Simulation summary

* PtRh (I4₁/amd): HISS theoretical band gap 0.00 eV
* CdS₄Zn₃ (Amm2): mBJ theoretical band gap 3.44 eV [measured: Cd0.25Zn0.75S (alloy, P63mc): band gap = 3.2 eV (film, optical absorption)]
* C₂CrN₄Nb₄V (Cm), +3% (100) biaxial strain: HSE06 theoretical band gap 0.00 eV
* zinc-blende BeSe (F-43m), at a pressure of 5 GPa: PBEsol+D3(BJ) theoretical band gap 2.26 eV [measured: BeSe (F-43m) at ambient pressure: band gap = 4.0 eV]
* zinc-blende CdSe (F-43m), uniaxially strained by +2% along [110]: HSE06 theoretical band gap 1.44 eV [measured: unstrained CdSe (sphalerite, F-43m): band gap = 1.7 eV (300 K, direct)]
* AgCdLaP₂ (P3m1): TASK theoretical band gap 1.36 eV
* V3Co6Zn2Ga (Immm): r2SCAN theoretical band gap 0.00 eV
* Ga₂PtS₄ (C2/m): HSE06 (remark: doubtful: a missing or small moment may come from starting with too little spin, or none) theoretical band gap 0.00 eV
* MgSe2 (R-3m), +3.6% biaxial strain in the (0001) plane: HSE06 theoretical band gap 0.97 eV
* PdSnTe₄ (C2/m), using the PdSnSe₄ cell parameters: LDA (VWN) theoretical band gap 0.00 eV
* 2H-MoTe2 (P63/mmc), -1% uniaxial strain along [11-20]: RS-DDH theoretical band gap 1.05 eV [measured: unstrained MoTe2 (P63/mmc): band gap = 1.0 eV (indirect, bulk)]
* Ba₂Mg (I4/mmm): r2SCAN theoretical band gap 0.00 eV
* As₂BrCClSr₂ (Cm): PBEsol theoretical band gap 1.06 eV
* ZnAl2Se4 (P-42m): TASK theoretical band gap 3.77 eV [measured: ZnAl2Se4 (I-4): band gap = 3.5 eV (single crystal, 298 K)]
* BeHg₂SeTe₂ (Imm2), at a pressure of 3 GPa: HSE06 theoretical band gap 0.72 eV
* Al₂BaO₇Sb₂ (R32), uniaxially strained by -2.4% along [11-20]: TPSSh theoretical band gap 4.12 eV